Computed values

crystal  symmetry  system  experiment  method  remark  result
Hf2CoIr2NiAl2  P-4m2  -  -  DFT (r2SCAN)  -  crystallographic density Dx 12.76 g/cm3; mean nearest-neighbor separation 2.677 Å; unit-cell edge length a 4.374 Å; c-axis lattice parameter 6.209 Å; Co-site bond length averaged over the 8 nearest neighbours 2.679 Å
monoclinic Cu2SiS3  Cc  +1.5% biaxial strain in the (001) plane  -  DFT (r2SCAN)  -  hole conductivity effective mass (directional harmonic mean) 0.813 m_e; elastic strain energy 4.253 meV/atom; average of the two in-plane principal stresses (tension taken as positive) 2.559 GPa
Mn2Ga5  P4/mbm  -  saturation moment per atom 0.3871 μB (magnetisation measurement)  hybrid DFT (HSE06)  -  magnetization M 0.86 Bohr magnetons per atom
FeRu2Ga  Fm-3m  at 6 GPa  -  DFT (r2SCAN)  -  elastic stiffness constant C12 211.9 GPa; elastic stiffness constant C44 166.3 GPa; maximum local spin moment 2.967 μ_B; isotropic Poisson ratio (VRH) 0.297; isotropic aggregate VP 6.415 km/s; transverse wave speed cT in a polycrystalline solid 3.449 km/s
CaFeCl5  C2/c  -  -  DFT-PBEsol  not the ground state; doubtful: the gap is so narrow that the bands may be inverted  me* 1.42 m_e
WMo3S7Se  P3m1  -  -  GFN1-xTB (tight binding)  doubtful: it relaxed to a cell whose proportions differ from the given one's by over 8%  atomic volume 17.8 Å^3/atom
ordered In0.125Ga0.375Al0.5N  P3m1  +2.25% uniaxial strain along [0001]  -  PET-MAD-S 1.6 (machine-learned potential)  -  atomic volume 11.5 Å^3/atom
87R-SiC  -  -  volume 10.35 Å³/atom (diffraction)  PET-OMAD-S+D3(BJ) (machine-learned potential)  -  atomic volume 10.2 Å^3/atom
GeSe2  Fdd2  -  -  DFT-PBEsol  -  atomic volume 28.7 Å^3/atom
Hf2ZrSnS8  P-1  P-1 order  -  r2SCAN+D3(BJ)  -  crystallographic density Dx 5.031 g/cm3; mean nearest-neighbor separation 2.534 Å; unit-cell edge length a 6.956 Å; lattice constant b 7.279 Å; c-axis lattice parameter 11.29 Å
CdSnS  P3m1  +2.4% biaxial strain in the (0001) plane, other dimensions held  -  DFT-PBEsol  -  calculated E_gap 0.00 eV
YFe2Ge2  I4/mmm  +2.25% biaxial strain in the (001) plane  -  MACE-MPA-0 (machine-learned potential)  -  elastic strain energy 3.242 meV/atom; average of the two in-plane principal stresses (tension taken as positive) 1.415 GPa
Np3Te4  I-43d  -  -  DFT (LDA)  -  maximum local spin moment 3.859 μ_B
ordered HgTl2Se0.5S0.5  P2/m  -  -  DFT-PBEsol  -  unit-cell edge length a 7.237 Å; lattice constant b 4.242 Å; c-axis lattice parameter 7.857 Å; crystallographic density Dx 9.679 g/cm3; mean nearest-neighbor separation 2.973 Å; lattice parameter β (conventional cell) 108.9 degrees
Ba3ZnO4  Amm2  -  -  DFT-PBEsol  -  E_onset (α = 10 μm⁻¹) 3.615 eV; reflectance (589 nm) 15.19 %; refractive index n (λ = 589 nm) 2.275; extinction coefficient κ (λ = 589 nm) 0.068; refractive index n (λ = 193 nm) 1.821; extinction coefficient κ (λ = 193 nm) 1.033
ReRu2Sb  Fm-3m  on the lattice of MnRu2Sb  -  r2SCAN-L  -  magnetization M 0.95 Bohr magnetons per atom
Ta4MoS10  R3m  -  -  rVV10  -  electronic DOS in a window of about ±0.4 eV centered on the Fermi energy 0.532 states/eV per atom
Ti2Mo2C3N  R-3m  -  -  r2SCAN+rVV10  -  electronic DOS in a window of about ±0.2 eV centered on the Fermi energy 0.308 states/eV per atom
W3Mo4  Fmm2  +0.8% uniaxial strain along [001]  -  MACE-MPA-0 (machine-learned potential)  -  atomic volume 15.9 Å^3/atom
ordered Sr0.75Ca0.25Ag2  C2  at 1 GPa  -  DFT (r2SCAN)  -  electronic DOS in a window of about ±0.4 eV centered on the Fermi energy 0.371 states/eV per atom
alpha-Mg2V2O7  -  -  -  DFT-PBEsol  -  calculated E_gap 3.19 eV
Cs4HfO4  C2/m  -  -  DFT-PBEsol  -  atomic volume 25.0 Å^3/atom
K2PdF3Cl  Amm2  -  -  DFT (r2SCAN)  doubtful  hole conductivity effective mass (directional harmonic mean) 1.711 m_e
ZrTiSe4  P2/m  -2% uniaxial strain along [010]  -  DFT (LDA)  -  electronic DOS in a window of about ±0.2 eV centered on the Fermi energy 0.258 states/eV per atom; elastic strain energy 2.948 meV/atom; tension-positive uniaxial stress -2.186 GPa